Crystal & Space group & Case & Functional & Remark & Result & experiment \\
\hline
Ca1 Ni1 O8 Pd3(0001) surface & R$\bar{3}$m & - & r²SCAN & - & ionisation energy 3.31 eV & - \\
Ni3 Pt1 Si4(0 0 1) surface & P2$_{1}$/m & NM calculation & r²SCAN & - & surface energy 1.73 J m-2 & - \\
Bi1 Sc2 Se1 & P6$_{3}$/mmc & - & r²SCAN+rVV10 & - & total magnetic moment per atom 0.00 μ_B/atom & - \\
HfTe3 & P21/m & - & LDA & - & ΔH$_{f}$ -0.64 eV per atom & - \\
Ca4 Cu3 Pt1 & Pmm2 & - & r²SCAN & - & total magnetic moment per atom 0.00 μ_B/atom & - \\
Bi24 O41 V2 & P222 & Pb-for-Bi substitution & r²SCAN, against HSE06's band edges & - & position of the defect's donor level below E$_{CBM}$ 1.75 eV; ionisation energy of the defect's deepest level with respect to the closer band edge 1.05 eV; acceptor transition level of the dopant relative to the valence-band maximum 1.05 eV & - \\
Ca2ZnGe2O7 & P-421m & - & r²SCAN & - & mean atomic volume 13.6 A^3/atom & volume = 13.66 Å³/atom (diffraction) \\
cubic perovskite barium zirconate & - & - & r²SCAN & - & energy gain upon hole self-trapping 0.35 eV; ε$_{STH}$ − ε$_{VBM}$ 1.35 eV; O-centered hole polaron level depth 1.35 eV & - \\
PrPdIn & P-62m & (11-21) surface & r²SCAN & - & r2SCAN-calculated energy of nondissociative adsorption of H$_{2}$S -0.69 eV & - \\
Ga5 Ta2 Zn1 & P$\bar{4}$m2 & - & r²SCAN & −1.06 eV on another face & energy of nitrogen adsorption with the regularized-restored SCAN (r²SCAN) functional -1.35 eV & - \\
Ag4 Cd1 Ge2 S7 & Cc & - & HSE06 & - & calculated band gap 1.90 eV & - \\
LiCa2Pd3 & R-3m & (20-25) surface & r²SCAN & - & workfunction 2.91 eV & - \\
CdSb-type zinc monoarsenide & - & - & r²SCAN+rVV10 & - & mean atomic volume 19.1 A^3/atom & volume = 19.49 Å³/atom (300 K, diffraction) \\
tin ditelluride(01$\bar{1}$2) surface & P$\bar{3}$m1 & - & r²SCAN+rVV10 & - & workfunction 5.08 eV & - \\
Hg2CdS3 & Cc & - & G0W0 with spin-orbit coupling & - & calculated band gap 0.80 eV & - \\
Co1 Ge2 Zr2(3 1 $\bar{1}$) surface & C2/m & - & r²SCAN & - & workfunction 4.10 eV & - \\